First-principles data

We ran PBE+U on Mn2ZrTiO6 (R3) and found that its largest local spin magnetic moment μ_spin is 4.498 μ_B.
We ran PBE on Mg2Co5GeC2 (P4/mbm) and found that its largest local spin magnetic moment μ_spin is 0.000 μ_B.
When CsZnVO4 (Pna2_1) is calculated with PBE+U, the largest local spin magnetic moment μ_spin is 0.000 μ_B.
When InCrO3 (R3c) ((10-10) biaxial strain, ε = -1%) is calculated with PBE, the largest local spin magnetic moment μ_spin is 2.401 μ_B, the energy difference ΔE with respect to the unstrained lattice is 2.201 meV per atom and the ⟨σ_∥⟩ (tension positive) is -2.754 GPa. Experimentally, unstrained InCrO3 (Pnma) has an ordered moment of 2.5 μB (for Cr, 1.5 K, neutron powder diffraction).
We ran PW91 on NaCrSe2 (R-3m) (under biaxial strain of +3% in the (0001) plane, other dimensions fixed) and found that its largest local spin magnetic moment μ_spin is 3.361 μ_B, its energy difference ΔE with respect to the unstrained lattice is 14.62 meV per atom and its ⟨σ_∥⟩ (tension positive) is 3.425 GPa. In the lab, unstrained NaCrSe2 (R-3m) shows an ordered moment of 2.36 μB (for Cr, powder neutron diffraction).
When Ca2NiWO6 (I4/m) (in the Sr2NiWO6 lattice) is calculated with mBJ, the largest local spin magnetic moment μ_spin is 1.814 μ_B. Experimentally, unstrained Ca2NiWO6 (P21/c) has an ordered moment of 1.94 μB (for Ni, 10 K, neutron powder diffraction).
When VTeO3F (P2_1/m) is calculated with PBE+U, the largest local spin magnetic moment μ_spin is 1.920 μ_B.
When Ba3EuF8 (P4mm) is calculated with PBE+U, the largest local spin magnetic moment μ_spin is 6.740 μ_B.
When NiAs-type manganese monoselenide ((0001) biaxial strain, ε = -1%) is calculated with PBE, the largest local spin magnetic moment μ_spin is 3.917 μ_B, the energy difference ΔE with respect to the unstrained lattice is 1.687 meV per atom and the ⟨σ_∥⟩ (tension positive) is -1.105 GPa.
We ran PBE on V8Mn15B6 (Fm-3m) and found that its largest local spin magnetic moment μ_spin is 1.600 μ_B.
When a free-standing 2D crystal of Cr4S3OBr4 (in-plane ε_xx = ε_yy = +2%) is calculated with PBEsol, the largest local spin magnetic moment μ_spin is 2.793 μ_B, the energy difference ΔE with respect to the unstrained lattice is 7.023 meV per atom and the mean in-plane 2D stress (positive = tensile) is 2.218 N/m.
We ran WC on a sheet of CeTe3 and found that its largest local spin magnetic moment μ_spin is 0.667 μ_B.
When iron monoselenide (Cmme) ((001) biaxial strain, ε = +2.4%) is calculated with LAK, the largest local spin magnetic moment μ_spin is 2.940 μ_B.
We ran r2SCAN on LiCoGaF6 (P321) and found that its largest local spin magnetic moment μ_spin is 2.780 μ_B.
When 2H-BaMnO3 (P63/mmc) is calculated with LDA+U (remark: not the ground state), the largest local spin magnetic moment μ_spin is 2.951 μ_B. Experiment gives it an ordered moment of 1.31 μB (for Mn, 1.7 K, neutron powder diffraction).
We ran PW91 on orthorhombic CrVO4 (Cmcm) (-1.5% uniaxial strain along [001], other dimensions held) and found that its largest local spin magnetic moment μ_spin is 2.899 μ_B. In experiments on unstrained CrVO4 (CrVO4 type, Cmcm), the ordered moment is 2.1 μB (for Cr, neutron diffraction).